DFT results

Crystal & Space group & experiment & Functional & Result \\
\hline
Ba2In2Se5 & Pbca & a = 12.225, b = 13.657, c = 13.182 Å (diffraction, on the paper's own axes) & HSE06+D3 & lattice constant a 12.082 Å; lattice constant b 13.491 Å; lattice constant c 12.966 Å \\
spinel ZnGa$_{2}$O$_{4}$ & Fd$\bar{3}$m, cubic & a = 8.32 Å (spinel) & BEEF-vdW & lattice constant a 8.485 Å \\
B2 CsCl & - & a = 4.11 Å (CsCl type, form stable below 445 C) & optB88-vdW & lattice constant a 4.104 Å \\
Cr$_{2}$AlC MAX phase & - & a = 2.86, c = 12.82 Å (H phase) & r2SCAN0 & lattice constant a 2.978 Å; lattice constant c 13.337 Å \\
orthorhombic Fe1 La4 Sb2 Se10 & Pbcm, orthorhombic & a = 15.596, b = 7.869, c = 13.96 Å (293 K, diffraction, on the paper's own axes) & HSE06 & lattice constant a 15.636 Å; lattice constant b 7.951 Å; lattice constant c 13.962 Å \\
monoclinic Ba1 In2 O4 & P2$_{1}$/c, monoclinic & - & PBEsol & lattice constant a 10.401 Å; lattice constant b 5.834 Å; lattice constant c 14.413 Å; cell angle β 109.92 degrees \\
tetragonal GeO$_{2}$ & - & a = 4.4, c = 2.87 Å (C4 (rutile) type) & B3LYP & lattice constant a 4.452 Å; lattice constant c 2.883 Å \\
L12 YPt$_{3}$ & Pm$\bar{3}$m, cubic & a = 4.075 Å (ordered Cu3Au type) & HSEsol & lattice constant a 4.049 Å \\
alpha-Cd$_{3}$P$_{2}$ & P4$_{2}$/nmc, tetragonal & a = 8.746 Å (tetragonal, 300 K) & B3LYP & lattice constant a 8.959 Å; lattice constant c 12.640 Å \\
Cs2In2(Te4O10)(TeO3)2 & P-1 & - & r2SCAN0 & lattice constant a 5.808 Å; lattice constant b 7.824 Å; lattice constant c 11.295 Å; cell angle α 79.08 degrees; cell angle β 89.51 degrees; cell angle γ 70.55 degrees \\
Sr3Cu2Sc2O5S2 & I4/mmm & a = 4.07, c = 26.02 Å (powder X-ray diffraction) & vdW-DF2 & lattice constant a 4.158 Å; lattice constant c 26.891 Å \\
cubic Al1 Nb1 Ni2 & Fm$\bar{3}$m, cubic & a = 5.969 Å (experimental value quoted from Waki et al.) & revPBE & lattice constant a 6.024 Å \\